Calculated properties

In the lab, Te (P3221) shows a = 4.457, c = 5.929 Å (trigonal, 300 K) and a density of 6.25 g/cm³ (hexagonal chains, 298 K). Within PBEsol, trigonal tellurium (space group P3$_{2}$21, No. 154) is found to have a unit-cell edge length a of 4.314 Å, a unit cell dimension c of 5.961 Å, a D$_{calc}$ of 6.616 g/cm3 and a mean nearest-neighbour distance of 2.912 Å.
In experiments on Fe1 Ge1 Ta1 (Pnma), a = 6.245 Å (Guinier powder X-ray diffraction, on the paper's own axes). Within PBE, Fe1 Ge1 Ta1 (space group Pnma, No. 62) is found to have a unit-cell edge length a of 6.268 Å, a b-axis length of 3.855 Å and a unit cell dimension c of 7.073 Å.
Within PBE+U, Ba1 F7 Ni1 Sc1 (space group C2/c, No. 15) is found to have a unit-cell edge length a of 9.624 Å, a b-axis length of 9.627 Å, a unit cell dimension c of 7.756 Å and a conventional unit cell angle β of 126.9 °.
Measurements on unstrained TlLuS2 (alpha-NaFeO2 type, R-3m) find a = 3.98, c = 22.59 Å. TlLuS2 (space group R-3m) (+2% uniaxial strain along [0001]) was studied in PBEsol, where its unit-cell edge length a equals 3.850 Å, its unit cell dimension c equals 22.61 Å, its D$_{calc}$ equals 7.612 g/cm3, its mean nearest-neighbour distance equals 2.802 Å, its shortest Lu nearest-neighbour distance equals 2.674 Å and its d$_{max}$ from Lu to its first coordination shell equals 2.674 Å.